According to r²SCAN, CN₂Nb₂W (P6̄m2) has an elastic tensor component C33 of 681.6 GPa, an elastic tensor component C44 of 208.2 GPa, an intraband plasma frequency ω_p (isotropic average) of 2.063 eV, an in-plane Drude plasma frequency of 2.469 eV, a bare c-axis plasma frequency ω_p,c of 0.759 eV and a direction-averaged ρλ of 33.36 10⁻¹⁶ Ω m².
Experimentally, B2Zr (P6/mmm) has a C33 of 436 GPa (hexagonal), a C44 of 247.5 GPa (single crystal, 300 K) and a Poisson's ratio of 0.144 (298 K). At the GGA-PBEsol level, AlB2-type B₂Zr shows an elastic tensor component C33 of 450.4 GPa, an elastic tensor component C44 of 262.7 GPa, a Γ-point frequency of the computational cell's topmost phonon branch of 782.9 cm⁻¹, a Poisson's ratio (Voigt–Reuss–Hill average) of 0.136, a v_L (polycrystal) of 9.607 km/s and a polycrystalline shear wave velocity of 6.234 km/s.
At the BLYP level, KO₂Y (R3̄m) (on the lattice of KLaO2) shows an elastic tensor component C33 of 77.55 GPa, an elastic tensor component C44 of 21.33 GPa, a Poisson's ratio (Voigt–Reuss–Hill average) of 0.174, a v_L (polycrystal) of 4.893 km/s, a polycrystalline shear wave velocity of 3.073 km/s and an elastic Debye temperature θ_D of 373.7 K.
At the r²SCAN level, N₄TaTiZr₂ (P4/mmm) shows an elastic tensor component C33 of 588.4 GPa, an elastic tensor component C44 of 133.6 GPa, a Poisson's ratio (Voigt–Reuss–Hill average) of 0.259, a v_L (polycrystal) of 7.647 km/s, a polycrystalline shear wave velocity of 4.361 km/s and an elastic Debye temperature θ_D of 646.9 K.